{"formula": "In3AlGa2N6", "sg": "P31m, No. 157", "xc": "PET-OMAD-S (machine-learned potential)", "remark": "without LO-TO splitting", "top zone-centre optical mode [cm⁻¹]": 688}
{"formula": "WPt2S6", "case": "2D sheet", "xc": "PBEsol", "average DOS within approximately ±0.2 eV of the Fermi level [states/eV per atom]": 0.618}
{"formula": "Ba2SrTi3O9", "sg": "P-3m1", "xc": "PBEsol", "hole effective mass mh* harmonically averaged over directions [m0]": 1.071}
{"formula": "ZrSSe", "case": "sheet", "xc": "MS2", "remark": "doubtful", "E_vac − E_VBM [eV]": 6.18}
{"formula": "In7AlP3Sb5", "sg": "P3m1", "case": "+0.8% biaxial strain in the (0001) plane", "xc": "PBE", "calculated VBM–CBM gap [eV]": 0.00}
{"formula": "CdZnSSe", "sg": "P3m1, No. 156", "case": "+0.5% (0001) biaxial strain", "xc": "LDA", "volume per atom [Å³/atom]": 22.7}
{"formula": "SiSBr2", "sg": "C2/m, No. 12", "xc": "rVV10", "average DOS within approximately ±0.2 eV of the Fermi level [states/eV per atom]": 0.314}
{"formula": "Li2PdO2", "sg": "Immm, No. 71", "xc": "PET-OMat-S (machine-learned potential)", "remark": "without LO-TO splitting", "top zone-centre optical mode [cm⁻¹]": 592}
{"formula": "Mg3CdZn2O6", "sg": "Cm, No. 8", "case": "-2% (001) biaxial strain", "xc": "PBEsol", "remark": "doubtful", "hole effective mass mh* harmonically averaged over directions [m0]": 0.977}
{"formula": "tetragonal ZrO2", "case": "at a pressure of 2.5 GPa", "xc": "r²SCAN", "remark": "without LO-TO splitting", "top zone-centre optical mode [cm⁻¹]": 661, "observed": "ZrO2 (tetragonal, P42/nmc) at ambient pressure: highest zone-centre phonon 648 cm⁻¹ (powder, Raman spectroscopy)"}
{"formula": "cubic LaAlO3", "sg": "Pm-3m", "case": "+3% biaxial strain in the (111) plane", "xc": "PBE+D3(BJ)", "electron effective mass [m0]": 0.60}
{"formula": "Sr2RuNbO6", "sg": "P4/mmm, No. 123", "case": "+1.6% (110) biaxial strain", "xc": "SevenNet-0 (machine-learned potential)", "strain energy [meV atom⁻¹]": 4.932, "average in-plane normal stress (+ tensile, − compressive) [GPa]": 3.689}
{"formula": "Sc5AlN6", "sg": "C2/m, No. 12", "case": "+1% (001) biaxial strain", "xc": "PBE", "volume per atom [Å³/atom]": 11.3}
{"formula": "TiSiO4", "sg": "C2", "xc": "PBE", "remark": "doubtful", "electron effective mass [m0]": 6.62}
{"formula": "CuSnO3", "sg": "R32", "xc": "HSEsol", "maximum site-projected spin moment [μ_B]": 0.670}
{"formula": "NiAs-type MoN", "sg": "P63/mmc, No. 194", "xc": "PET-OMat-S (machine-learned potential)", "elastic stiffness coefficient c44 [GPa]": 133.4, "Poisson's ratio (Voigt–Reuss–Hill average)": 0.319, "polycrystalline longitudinal sound velocity [km/s]": 7.445, "speed of sound (shear waves, polycrystal) [km/s]": 3.841, "Debye temperature from elastic wave velocities [K]": 592.8}
{"formula": "K2AgCoF6", "sg": "Fm-3m, No. 225", "xc": "PBE", "a [Å]": 8.562, "crystallographic density Dx [g/cm3]": 3.798, "⟨dNN⟩ [Å]": 2.208}
{"formula": "NaCoCrO4", "sg": "Pmmn", "xc": "PBE+U", "maximum site-projected spin moment [μ_B]": 2.110}
{"formula": "Au2AgBi", "sg": "P-6m2, No. 187", "xc": "PBEsol", "crystallographic density Dx [g/cm3]": 13.20, "mean Bi-site bond distance (CN = 6) [Å]": 2.876}
{"formula": "TiSi2", "sg": "Immm, No. 71", "xc": "PBEsol", "a [Å]": 2.930, "unit-cell parameter b [Å]": 3.391, "lattice parameter c [Å]": 8.339, "crystallographic density Dx [g/cm3]": 4.170, "⟨dNN⟩ [Å]": 2.624, "observed": "TiSi2 (Fddd): density 4.07 g/cm³"}
{"formula": "ordered Mg0.75Zn0.25O", "sg": "Pm-3m, No. 221", "xc": "WC", "calculated lowest direct bandgap [eV]": 3.370}
{"formula": "Ta2O5", "sg": "Pmm2, No. 25", "case": "[100], [001] shear strain component = +4.5%", "xc": "HSE06@PBE", "calculated lowest direct bandgap [eV]": 4.459, "observed": "unstrained Ta2O5 (Amm2): band gap 4.0 eV (powder, diffuse reflectance)"}
{"formula": "HfMnPb2Si2", "sg": "C2/m, No. 12", "case": "keeping the NbMnPb2Si2 lattice", "xc": "PBEsol", "average DOS within approximately ±0.2 eV of the Fermi level [states/eV per atom]": 0.624, "spin polarization near the Fermi level [%]": -30.61, "maximum site-projected spin moment [μ_B]": 3.350}
{"formula": "CuIn4AuSn4", "sg": "C2, No. 5", "xc": "PET-OMat-S (machine-learned potential)", "E_form [eV/atom]": -0.06}
{"formula": "Ce2S2Te", "sg": "P-3m1", "xc": "PBE", "maximum site-projected spin moment [μ_B]": 0.949}
{"formula": "Pt3PdGe2Si2", "sg": "Pm, No. 6", "xc": "PBE", "E_form [eV/atom]": -0.53}
{"formula": "MgGe2TiTe5", "sg": "P3m1, No. 156", "case": "[1-100], [0001] shear strain component = +0.75%", "xc": "rev-vdW-DF2", "average DOS within approximately ±0.2 eV of the Fermi level [states/eV per atom]": 0.411, "spin polarization near the Fermi level [%]": 31.86, "maximum site-projected spin moment [μ_B]": 0.246, "strain energy [meV atom⁻¹]": 0.036, "shear stress [GPa]": 0.061}
{"formula": "PtNi3Al4", "sg": "P4/mmm, No. 123", "case": "biaxially strained by +2.4% in the (001) plane, cell otherwise fixed", "xc": "PBE", "electronic density of states at the Fermi level N(EF) [states/eV per atom]": 0.425, "strain energy [meV atom⁻¹]": 14.25, "average in-plane normal stress (+ tensile, − compressive) [GPa]": 7.048}
{"formula": "TlCaBr3", "sg": "Pm-3m", "xc": "r²SCAN", "remark": "doubtful", "hole effective mass mh* harmonically averaged over directions [m0]": 1.516}
{"formula": "TiPd", "sg": "R-3m, No. 166", "xc": "optB88-vdW", "E_form [eV/atom]": -0.39}
{"formula": "edgarbaileyite (Hg6Si2O7)", "case": "+0.5% uniaxial deformation along [010]", "xc": "PBEsol", "largest Si–ligand distance in the first coordination shell [Å]": 1.655}
{"formula": "ZnSnS2", "sg": "P-6m2, No. 187", "xc": "HSE06@PBE", "calculated VBM–CBM gap [eV]": 1.28}